Simulation summary

MoAl5B3C (space group P3m1) by r2SCAN meta-GGA => mean atomic volume 12.8 Å3/atom
CdMnCl₄ (space group #43) by r2SCAN+U+rVV10 => mean atomic volume 23.3 Å3/atom
CoNiBe2 (space group R-3m) by r2SCAN meta-GGA => mean atomic volume 8.5 Å3/atom
RbMgHfF₇ (space group #63) by r2SCAN meta-GGA => mean atomic volume 14.1 Å3/atom
BiOI (space group R-3m) by r2SCAN+rVV10 => mean atomic volume 25.4 Å3/atom [expt.: BiOI (P4/nmm): volume 24.34 Å³/atom (295 K, diffraction)]
Rb₃CrMn₂P₃ (space group #67) by r2SCAN+rVV10 => mean atomic volume 24.0 Å3/atom
Sr2BiFeO6 (space group R32) by r2SCAN+U => mean atomic volume 13.4 Å3/atom
CsMn4AsTe3 (space group Cmcm) by r2SCAN+rVV10 => mean atomic volume 33.0 Å3/atom
V₂O₃ (divanadium trioxide) (space group #12) by r2SCAN meta-GGA => mean atomic volume 13.5 Å3/atom [expt.: V2O3 (R-3c): volume 9.86 Å³/atom (diffraction)]
ScSI (space group P3m1) by DFT (PBE) => mean atomic volume 31.7 Å3/atom
Ca₂Rh₃As (space group #166) by r2SCAN+rVV10 => mean atomic volume 17.3 Å3/atom
Nb₃Mn₁₀Fe₂B₄ (space group #71) by r2SCAN meta-GGA => mean atomic volume 12.8 Å3/atom
Li₂CoBO₄ (space group #82) by r2SCAN+U => mean atomic volume 9.0 Å3/atom
RbGdO₂ (space group #166) by r2SCAN meta-GGA => mean atomic volume 17.7 Å3/atom [expt.: volume 17.79 Å³/atom (diffraction)]
C₃S₂Cl₄ (space group #7) by r2SCAN+D4 => mean atomic volume 22.7 Å3/atom
Hg₃AlCl₄ (space group #2) by r2SCAN+D4 => mean atomic volume 27.2 Å3/atom